{"formula": "SrCaZn", "sg": "P4/nmm, no. 129", "xc": "r²SCAN+D3(BJ)", "volume [Å³/atom]": 33.9}
{"formula": "Hf3Ti3Mo2WCu3", "sg": "Imm2, no. 44", "xc": "PBEsol", "volume [Å³/atom]": 15.8}
{"formula": "ZrTe2", "sg": "R-3m, no. 166", "xc": "HSE06+D3(BJ)", "volume [Å³/atom]": 29.1}
{"formula": "Pb3O4", "sg": "Pbam, no. 55", "case": "biaxial ε∥ = -1.5%, (100) plane", "measured": "unstrained Pb3O4 (P42/mbc): volume 18.20 Å³/atom (293 K, diffraction)", "xc": "LDA", "volume [Å³/atom]": 15.5}
{"formula": "Sr5MgO6", "sg": "C2/m, no. 12", "case": "biaxial ε∥ = +2%, (100) plane", "xc": "r2SCAN", "volume [Å³/atom]": 16.3}
{"formula": "Nb2FeZn3", "sg": "R-3m", "xc": "PBEsol", "volume [Å³/atom]": 14.0}
{"formula": "SrCu2SiAs", "sg": "I4mm, no. 107", "xc": "SG4", "volume [Å³/atom]": 17.4}
{"formula": "KNa3C4N4", "sg": "Fmm2, no. 42", "xc": "PET-OMAD-S (machine-learned potential)", "volume [Å³/atom]": 17.3}
{"formula": "B2 RhAl", "sg": "Pm-3m, no. 221", "case": "biaxial ε∥ = -1%, (110) plane", "xc": "HSE06", "volume [Å³/atom]": 12.9}
{"formula": "CdZnTe2", "sg": "R3m, no. 160", "xc": "r2SCAN", "volume [Å³/atom]": 31.8}
{"formula": "ScCo2CSi", "sg": "Fmm2", "xc": "r2SCAN", "volume [Å³/atom]": 11.0}
{"formula": "MgLa4Al", "sg": "P4/mmm, no. 123", "xc": "r2SCAN", "volume [Å³/atom]": 31.8}
{"formula": "Hf2S", "sg": "P6_3/mmc, no. 194", "case": "biaxial ε∥ = +2.4%, (10-10) plane", "xc": "HSE06", "volume [Å³/atom]": 20.0}
{"formula": "Na6Al2As3P", "sg": "Cm, no. 8", "xc": "vdW-DF-C09", "volume [Å³/atom]": 23.3}
{"formula": "CoAgSn2", "sg": "P-3m1", "xc": "PBEsol", "volume [Å³/atom]": 19.1}
{"formula": "BaNi2Pb2O7", "sg": "I4/mmm", "xc": "PBEsol", "remark": "not the ground state", "volume [Å³/atom]": 13.3}